Calculated properties

TcCuF6 (R-3); SevenNet-0 (machine-learned potential); V/N 14.2 Å3/atom
intermetallic Co5PdNi2 (R3m, #160), 15 GPa; DFT (r2SCAN); V/N 10.7 Å3/atom
NbRh2Al (Fm-3m); MS1; V/N 14.8 Å3/atom
intermetallic CoCuIn (I4mm, #107), 8 GPa; SevenNet-0 (machine-learned potential); V/N 13.6 Å3/atom
SnGe3 (R3m); DFT (PBEsol); V/N 25.7 Å3/atom
Hf3ZrSe3Te5 (P3m1, #156), 4 GPa; r²SCAN+D3(BJ); V/N 25.9 Å3/atom
VMo3SSe7 (P3m1, #156); rVV10; V/N 20.9 Å3/atom
AgAlS2 (Pna21), -1.5% uniaxial strain along [001]; hybrid DFT (HSE06); V/N 21.4 Å3/atom [measured: unstrained AgAlS2 (P3m1): volume 18.14 Å³/atom (diffraction)]
Zr2VCo2Cu (P1); DFT (PBEsol); V/N 14.2 Å3/atom
intermetallic Ba2Li6In (P-3m1, #164), uniaxial strain ε = -3% along [0001]; DFT (PBEsol); V/N 27.6 Å3/atom
Nb2Sn3S2Se8 (P3m1, #156); r²SCAN+rVV10; V/N 24.1 Å3/atom
wurtzite beryllia (P63mc, #186); r²SCAN+rVV10; V/N 6.9 Å3/atom [measured: volume 6.90 Å³/atom (diffraction)]
15R-ZnS (R3m), +3% biaxial strain in the (0001) plane; PET-MAD-S 1.6 (machine-learned potential); V/N 20.4 Å3/atom [measured: unstrained ZnS (15-layer polytype, R3m): volume 19.85 Å³/atom (diffraction)]
CaGa2Po4 (I422); DFT (PBEsol); V/N 32.1 Å3/atom
Ti3Ru3C4 (P3m1); DFT (r2SCAN); V/N 12.3 Å3/atom
CaCuO2 (Cmmm), -3% biaxial strain in the (010) plane; r²SCAN+D3(BJ); V/N 10.9 Å3/atom